formula  symmetry  system  method  remark  calculated widest DOS gap near the Fermi level E_F [eV]  calculated HOMO-LUMO energy gap ΔE_HL [eV]  measured
LiC  Immm  point defect Li_{C}^{0}, periodic cell with 32 atoms  DFT-LDA  -  1.421  0.000  -
Pb5CdTe6  P-1  neutral Te-on-Pb antisite (site 2 of 3), 24-atom cell  HSE06 hybrid DFT  -  1.064  1.064  -
ordered Mg0.8Zn0.2O  R-3m  point defect F_{O} (site 3 of 3), substituted fraction x = 1/20  HSEsol  -  3.714  0.000  -
ordered PbZr0.5Ti0.5O3  Pmm2  point defect Cl_{O} (next to 2 Ti), substituted fraction x = 1/24  DFT (PBEsol)  -  2.462  0.000  -
HfSi5N8  Pm  point defect Ga_{Si} (site 5 of 5), substituted fraction x = 1/15  DFT (PBE)  doubtful: the moment doesn't fit the electron count, so bands are partly filled on this k-mesh  2.944  0.000  -
MgNaBO3  C2/c  -  DFT (PBEsol)  -  3.830  3.830  -
AlN (aluminum nitride)  -  point defect Vac_{N}^{0}, periodic cell with 36 atoms  DFT (PBEsol)  -  2.708  0.000  undoped AlN (wurtzite, P63mc): band gap 6.23 eV (direct)
ordered Hf0.5Zr0.5S1.5Se0.5  P3m1  -  HSE06@PBE  -  1.233  1.233  -
LaTeCl  P4/nmm  -  PBEsol+D3(BJ)  -  0.420  0.420  -
ZnBe5O6  Cm  point defect Vac_{Be}^{0} (site 5 of 5), periodic cell with 36 atoms  PBEsol+D3  -  4.787  0.000  -
2H-silver indium oxide  P6_3/mmc  point defect Sn_{In}, substituted fraction x = 1/8  SCAN  -  0.265  0.000  undoped AgInO2 (R-3m): band gap 2.0 eV
ordered Sc0.5Al0.5N  P3m1  point defect Vac_{Sc}^{0}, periodic cell with 36 atoms  DFT-LDA  -  2.327  0.267  -
TiSiC2  P3m1  point defect Bi_{Si} (site 4 of 4), substituted fraction x = 1/12  DFT (PBE)  -  0.843  0.000  -
AlGa2In3P6  P3m1  point defect Ga_{In}^{0} (site 3 of 3), periodic cell with 36 atoms  DFT (PBE)  -  0.726  0.726  -
xenotime yttrium orthophosphate  I4_1/amd  point defect As_{P}, substituted fraction x = 1/6  r2SCAN meta-GGA  -  5.431  5.431  undoped YPO4 (I41/amd): optical gap 8.55 eV (powder, 7 K, exciton peak in VUV luminescence excitation spectrum)
GaBP2  R3m  point defect Zn_{Ga}, +1% equibiaxial strain in (0001) ∥ cubic {111}, replacing 1 in every 7  DFT-LDA  -  0.524  0.000  -
Al6PAs5  P3m1  -  HSE06 hybrid DFT  -  2.079  2.079  -
Li2SbNbO6  R-3  point defect Vac_{Li}^{0}, periodic cell with 40 atoms  DFT-LDA  -  2.801  0.000  -
Al2GaIn3P6  P-4m2  -  DFT (PBE)  -  1.258  1.258  -
Zn5S4Se  R3m  Cl substituting for S (site 2 of 4), 25% Cl  r2SCAN meta-GGA  -  0.657  0.000  -
In2GaAlO6  P-6m2  neutral Ga-on-In antisite, 30-atom cell  HSE06@PBE  -  3.671  3.671  -
ordered GeS0.25Se0.75  Pm  -  rev-vdW-DF2  -  0.758  0.758  GeS0.25Se0.75 (alloy, Pnma): band gap 1.27 eV (nanostructure, diffuse reflectance)
Bi3SbSTe5  P1  point defect O_{i}^{0}, periodic cell with 30 atoms  HSE06+D3(BJ)  -  0.627  0.627  -
ordered In0.5Ga1.5O3  Cm  point defect Vac_{O}^{0} (site 2 of 6), periodic cell with 30 atoms  TPSS  -  2.257  2.257  In0.5Ga1.5O3 (alloy): band gap 4.55 eV (PLD film)